DFT (r2SCAN) predicts that La2CCl (#166) has a cell volume per atom of 23.7 Å³ per atom. When it is measured, the volume is 23.54 Å³/atom (diffraction).
DFT (LDA) predicts that RbCsPtC2 (#156) has a cell volume per atom of 25.6 Å³ per atom.
DFT (LDA) gives CaMg2Au2 (#139) a cell volume per atom of 21.1 Å³ per atom.
rSCAN predicts that WIr7 (#225) has a cell volume per atom of 14.4 Å³ per atom.
optB88-vdW predicts that Pb2SeTe (#166) (under biaxial strain of +3% in the (0001) plane) has a cell volume per atom of 34.8 Å³ per atom.
DFT (PBEsol) predicts that HfCuSn (#129) has a cell volume per atom of 18.2 Å³ per atom.
r²SCAN+D3(BJ) gives wolframite-type ScTaO4 (-1% uniaxial deformation along [100]) a cell volume per atom of 11.5 Å³ per atom.
DFT (LDA) gives RbK2TeH (P4/mmm) a cell volume per atom of 28.8 Å³ per atom.
DFT (r2SCAN) predicts that half-Heusler ZrRhBi has a cell volume per atom of 21.9 Å³ per atom.
MACE-MPA-0+D3(BJ) (machine-learned potential) gives Ca4O4BrCl3 (#8) a cell volume per atom of 20.1 Å³ per atom.
DFT (PBEsol) gives wurtsalt ZnZrN2 (P3m1) (+1.5% biaxial strain in the (0001) plane) a cell volume per atom of 12.3 Å³ per atom.
MACE-MPA-0 (machine-learned potential) gives Na2MgSnBr6 (#146) a cell volume per atom of 31.0 Å³ per atom.
MACE-MPA-0 (machine-learned potential) gives LiIrBi2O6 (#146) a cell volume per atom of 13.3 Å³ per atom.
DFT (PBEsol) predicts that Ba2PdCuAl6 (R-3m) has a cell volume per atom of 22.2 Å³ per atom.
SG4 predicts that YSbO3 (#160) (under 1.5 GPa pressure) has a cell volume per atom of 17.0 Å³ per atom.
hybrid DFT (HSE06) predicts that IrWO5 (#38) has a cell volume per atom of 12.8 Å³ per atom.